DFT results

formula & symmetry & case & method & remark & result & measured \\
\hline
BeMg$_3$SeTe$_3$ & No. 156 & - & hybrid DFT (HSE06) & - & lowest optical phonon at the zone centre (negative if imaginary) 33.41 cm⁻¹ & - \\
Ba$_2$CdBi$_2$ & No. 36 & - & PET-OMat-S (machine-learned potential) & - & energy of formation -0.74 eV per atom & - \\
Se & C2/m & - & rVV10 & - & density of states within about 0.2 eV of the Fermi level 0.594 states/eV per atom; mean Fermi velocity 6.116 10⁵ m/s & - \\
CdI2-type hafnium disulphide & - & uniaxial [11$\bar{2}$0] strain of +0.75% & PET-OMat-S+D3(BJ) (machine-learned potential) & - & volume 21.6 Å³ per atom & - \\
LaAuCu$_2$ & No. 160 & - & DFT (PBEsol) & - & energy of formation -0.32 eV per atom & - \\
Ta2Cu3IrAl2 & P4mm & - & DFT (PBEsol) & - & bulk modulus 188 GPa & - \\
calcium tin oxide & No. 74 & - & rigid-ion Morse (force field) & - & energy relative to the R-3 structure -79.84 meV/atom & - \\
SrZrF6 & Fm-3m & - & G0W0+BSE & - & binding energy of the lowest direct exciton 3.913 eV; energy of the lowest bright exciton 7.663 eV; refractive index at 589 nm with excitons 1.393 & - \\
Ta2Mo & P4/nmm & - & PET-OMat-S (machine-learned potential) & - & bulk modulus 207 GPa & - \\
Cs2SiCl6 & Fm-3m & - & PET-MAD-S 1.6 (machine-learned potential) & - & shear modulus (Hill average) 6.90 GPa; Young's modulus (Hill average) 17.30 GPa; elastic constant C11 18.27 GPa; elastic constant C12 8.40 GPa; elastic constant C44 8.64 GPa; Poisson's ratio (Hill average) 0.253 & - \\
In$_2$Ga$_2$PSbAs$_2$ & No. 6 & - & DFT (PBEsol) & - & shear modulus (Hill average) 31.02 GPa; Young's modulus (Hill average) 79.22 GPa; Poisson's ratio (Hill average) 0.277; Vickers hardness (empirical estimate) 4.685 GPa; longitudinal speed of sound in a polycrystal 4.336 km/s; transverse speed of sound in a polycrystal 2.409 km/s & - \\
BaZnGa2Ge & I-4m2 & - & SevenNet-0 (machine-learned potential) & - & energy of formation -0.41 eV per atom & - \\
Fr2MnI2Cl4 & I4/mmm & -1% biaxial strain in the (001) plane & hybrid DFT (HSE06) & - & net moment 0.33 μB per atom & - \\
Zr$_2$V$_3$Cr & No. 166 & - & DFT (LDA) & - & theoretical band gap 0.00 eV & - \\
CaLa$_2$Cd$_3$ & No. 123 & - & r2SCAN+SOC & - & density of states within about 0.2 eV of the Fermi level 0.907 states/eV per atom & - \\
Sr2STe & P4/nmm & - & DFT (r2SCAN) & - & volume 36.7 Å³ per atom & - \\
NbNi2 & Cmcm & +1.6% biaxial strain in the (001) plane & DFT (r2SCAN) & - & theoretical band gap 0.00 eV & - \\
Hf$_2$SiO & No. 194 & - & PET-OMat-S (machine-learned potential) & - & volume 14.7 Å³ per atom & - \\
SnN2 & Pa-3 & - & TASK & - & theoretical band gap 1.93 eV & - \\
ordered In$_{0.6}$Ga$_{0.4}$P & No. 119 & - & DFT (PBEsol) & - & hole mass (harmonic mean over directions) 0.151 m_e; shear modulus (Hill average) 38.33 GPa; Young's modulus (Hill average) 97.83 GPa; elastic constant C11 131.0 GPa; elastic constant C12 30.60 GPa & - \\
monoclinic Na₂CaHfTe₄ & #10 & at 8 GPa & hybrid DFT (HSE06) & - & longest distance from Hf to its first shell of neighbours 2.870 Å; change in volume -16.19 % & - \\
ordered MgS$_{0.8}$Te$_{0.2}$ & No. 119 & (001) in-plane biaxial strain of +2% & MACE-MPA-0 (machine-learned potential) & - & energy relative to the unstrained cell 2.587 meV/atom; mean in-plane stress, positive in tension 0.822 GPa & - \\
Rb$_3$TlCl$_4$ & No. 139 & (100) in-plane biaxial strain of -3% & r2SCAN+SOC & - & theoretical smallest direct gap 3.499 eV & - \\
MgZnS2 & P-4m2 & - & DFT (PBEsol) & - & theoretical smallest direct gap 2.554 eV & - \\
Ru$_2$PtPd & No. 123 & - & DFT (LDA) & - & lowest optical phonon at the zone centre (negative if imaginary) 127.1 cm⁻¹ & - \\
inverse perovskite La$_3$InN & - & - & hybrid DFT (HSE06) & - & density of states within about 0.4 eV of the Fermi level 0.353 states/eV per atom & - \\
Hf2MoC3 & P-3m1 & - & DFT (PBEsol) & - & density of states within about 0.2 eV of the Fermi level 0.240 states/eV per atom; shear modulus (Hill average) 204.9 GPa; Young's modulus (Hill average) 496.0 GPa; elastic constant C11 544.5 GPa; elastic constant C12 141.6 GPa; elastic constant C13 166.6 GPa & - \\
ordered Ag$_2$Te$_{0.5}$Se$_{0.5}$ & No. 99 & - & optB88-vdW & - & energy of formation 0.05 eV per atom & - \\
wurtzite AlN & P63mc & - & PET-OMat-S (machine-learned potential) & - & volume 10.6 Å³ per atom & volume = 10.43 Å³/atom (diffraction) \\
Mg4Hg3O7 & I4/mmm & - & DFT (PBEsol) & without LO-TO splitting & top optical phonon 632 cm⁻¹ & - \\
Au$_2$HgSnTeSe$_3$ & No. 8 & - & PET-OMat-S (machine-learned potential) & - & volume 30.3 Å³ per atom & - \\
NbW3 & P4/mmm & - & DFT (PBEsol) & - & elastic constant C13 185.0 GPa; elastic constant C33 477.2 GPa; elastic constant C44 116.5 GPa; Drude plasma energy (mean over directions) 7.430 eV; Drude plasma energy (in the basal plane) 7.417 eV; Drude plasma energy (along c) 7.455 eV & - \\